DFT results

Sn₃Ge₅S₄Se₄, 2D slab, strained +1% along both in-plane axes by LDA+SOC -> calculated band gap 0.66 eV
W₂MoReS₈ (space group Pmm2, orthorhombic), +1.5% biaxial strain parallel to (010), zero out-of-plane strain by GFN1-xTB (tight binding) (remark: doubtful: it relaxed to a cell whose proportions differ from the given one's by over 8%) -> calculated band gap 0.00 eV
zinc-blende HgSe (space group F-43m, cubic), (001) plane strained biaxially by -0.75% by DFT-LDA -> calculated band gap 0.00 eV; vs lab value: unstrained HgSe (F-43m): band gap 0.0 eV (zero-gap material)
Hf₂TiVO₈ (space group Cm, monoclinic) by GGA-PBEsol -> calculated band gap 0.41 eV
fergusonite YNbO₄, [001] axis strained uniaxially by +1.5% by HSE06@PBE -> calculated band gap 5.60 eV; vs lab value: unstrained YNbO4 (C2/c): band gap 4.4 eV (transmittance)
W₂MoO₉ (space group Cmmm, orthorhombic), (001) plane strained biaxially by -1% by GGA-PBEsol -> calculated band gap 0.24 eV
PbGe₂Se₃ (space group P-3m1, trigonal), +1.6% biaxial strain parallel to (0001), zero out-of-plane strain by r²SCAN -> calculated band gap 0.29 eV
Zr₂Co₂PSb (space group R3m, rhombohedral) by GGA-PBE -> calculated band gap 1.03 eV